Task: estimate the DFT (r2SCAN) result for Th2RhAu (space group #11) (wavelength: 633, thickness: 10).
Answer: least plasma energy over polarisations 3.92 eV, ratio of the second-greatest to the greatest of the three principal plasma energies 0.97, reflectance at 633 nm 57 %, plasmonic quality −ε1/ε2 at 633 nm 0.28, lightness L* 77 and redness a* 2

Q: What does DFT-PBEsol give for Sc3CS2 (space group #166)?
A: The phonon-limited resistivity at 300 K along the best direction is 20.46 μΩ cm, the ratio of the highest to the lowest resistivity by direction is 3.03, the phonon-limited resistivity at 77 K by Ziman's formula is 2.17 μΩ cm, the rise of the phonon-limited resistivity with temperature at 300 K is 0.418 % per K, the Drude lifetime of the electrons at 300 K is 14.7 fs and the plasma energy in PBEsol is 3.56 eV.

Q: What does DFT (r2SCAN) give for Ti3Te (space group Pm-3m)?
A: The logarithmic mean energy of the phonons that couple in r2SCAN is 4.3 meV, the London penetration depth without defects in r2SCAN is 76 nm, the coherence length without defects in r2SCAN is 14 nm, the spread of the superconducting gap over the Fermi surface in r2SCAN is 42 % and the product of λ and the phonons' mean square energy in r2SCAN is 312 meV².

Q: What does DFT (r2SCAN) give for ordered Sr0.5Ca0.5Hg (space group #225)?
A: The volume is 28.9 Å³/atom.

Task: estimate the isotropic Eliashberg theory in PBEsol result for Hg3In (space group Pm-3m).
Answer: superconducting temperature by isotropic Eliashberg theory 2.4 K

Q: What does an independent-particle absorption spectrum (r2SCAN, shifted to HSE06's gap) give for Ba2UO2I2F4 (space group I4/mmm)?
A: The electronic permittivity by independent particles is 3.24, the Abbe number is 27.5, the spread of the onset of absorption between polarisations is 0.14 eV and the calculated height of the onset of absorption above the band gap is 0.09 eV.

Q: What does hybrid DFT (HSE06) give for thenardite-type Cd2SiO4?
A: The calculated band gap is 3.22 eV.

Task: estimate the r2SCAN+rVV10 result for Mg3SbCl3 (space group Pm-3m).
Answer: magnetic moment 0.00 μB/atom

Task: estimate the DFT (r2SCAN) result for Pt4Al4Si3 (space group #215).
Answer: width of the hyperbolic range of photon energy 0.00 eV, chroma C* 14, lightness L* 87, redness a* -4, yellowness b* 13 and least plasma energy over polarisations 3.98 eV

Q: What does Boltzmann equation in PET-MAD, on a structure that the potential relaxed and DFT didn't give for CuZn2RhO4 (space group P-3m1) (temperature: 300)?
A: The share of the lattice thermal conductivity that is tunnelling between modes at 300 K by the Boltzmann equation in a learned potential is 1 %, the share of the heat-carrying phonons' scattering that is by four-phonon collisions at 300 K by the Boltzmann equation in a learned potential is 9 % and the free path beyond which half of the heat is carried at 300 K by the Boltzmann equation in a learned potential is 66.0 nm.

Q: What does DFT-PBEsol give for SrZnSi2 (space group #63)?
A: The resistivity at 300 K of a square wire 8 nm wide is 32.5 μΩ cm.

Q: What does r2SCAN, of the electrons alone, at long wavelengths give for defect chalcopyrite CdIn2Se4 (space group I-4)?
A: The birefringence is 0.012 and the refractive index is 2.592.

Q: What does DFT (r2SCAN) give for LaPO4 (space group #14)?
A: The shear modulus is 53 GPa and the Young's modulus is 139 GPa.
Experiment gives it a shear modulus of 52 GPa (monazite) and a Young's modulus of 151 GPa (polycrystal).

Q: What does PBEsol, harmonic give for Li2PtSb (space group #216) (element: Sb)?
A: The lowest optical phonon at Γ (negative if imaginary) by PBEsol is 122 cm⁻¹, the highest phonon at Γ without the LO shift by PBEsol is 371 cm⁻¹, the lowest phonon among the waves that double the cell (negative if imaginary) by PBEsol is 37 cm⁻¹, the most imaginary phonon (negative, or 0 if there is none) by PBEsol is 0 cm⁻¹, the top of the phonon spectrum by PBEsol is 398 cm⁻¹ and the mean phonon frequency by PBEsol is 213 cm⁻¹.

Task: estimate the DFT (r2SCAN) result for AlWO4 (space group #71).
Answer: magnetic moment 0.00 μB/atom

Q: What does DFT (r2SCAN) give for KLiBe2F6 (space group I4)?
A: The formation energy is -3.37 eV/atom.

Task: estimate the DFT (r2SCAN) result for Sr2Rh3Pd (space group #166).
Answer: logarithmic mean energy of the phonons that couple in r2SCAN 12.5 meV, London penetration depth without defects in r2SCAN 58 nm, coherence length without defects in r2SCAN 288 nm, spread of the superconducting gap over the Fermi surface in r2SCAN 163 % and product of λ and the phonons' mean square energy in r2SCAN 96 meV²

Task: estimate the r2SCAN+rVV10 result for TeO3 (space group #167).
Answer: electron effective mass 0.52 m_e

Task: estimate the HSE06, of the electrons alone, at long wavelengths result for tetragonal BaTiO3 (space group #99).
Answer: birefringence 0.114 and refractive index 2.215
Experimentally, it has a size of the birefringence of 0.073 (tetragonal, single crystal, 293 K, average of four crystals, optically negative) and a refractive index of 2.39 (single crystal, wavelength not explicitly stated).

Q: What does r2SCAN+rVV10, from the optical spectrum give for Ti2O2N (space group #164)?
A: The plasma energy of the free electrons is 2.55 eV.

Q: What does Boltzmann equation in PET-MAD, on a structure that the potential relaxed and DFT didn't give for Nb3SeBr7 (space group #156) (temperature: 300)?
A: The mean lattice thermal conductivity at 300 K by the Boltzmann equation in a learned potential is 2.84 W/(m K), the mean lattice thermal conductivity with one isotope of each element at 300 K by the Boltzmann equation in a learned potential is 2.86 W/(m K), the mean width of the phonons, as a share of their frequency, at 300 K by the Boltzmann equation in a learned potential is 1.3 %, the share of the lattice thermal conductivity that is tunnelling between modes at 300 K by the Boltzmann equation in a learned potential is 2 %, the share of the heat-carrying phonons' scattering that is by four-phonon collisions at 300 K by the Boltzmann equation in a learned potential is 5 % and the free path beyond which half of the heat is carried at 300 K by the Boltzmann equation in a learned potential is 44.8 nm.

Task: estimate the a calculation of effective masses (r2SCAN on HSE06's structure, without spin-orbit coupling) result for 3R-AgGaO2.
Answer: mean hole mass in r2SCAN 1.01 mₑ, density-of-states mass of the electrons 0.37 mₑ, electron mass in the lightest direction 0.25 mₑ, electron mass in the heaviest direction 0.47 mₑ, electrons' distance to the next band at their edge 4.74 eV and density-of-states mass of the holes 5.59 mₑ

Q: What does r2SCAN+rVV10 give for Sc7IrCl12 (space group #148)?
A: The formation energy is -2.17 eV/atom.

Q: What does r2SCAN+D4 give for SbCO2I3 (space group R32)?
A: The density is 4.21 g/cm³, the energy above competing phases is 134 meV/atom and the states at Fermi level is 0.00 per eV per atom.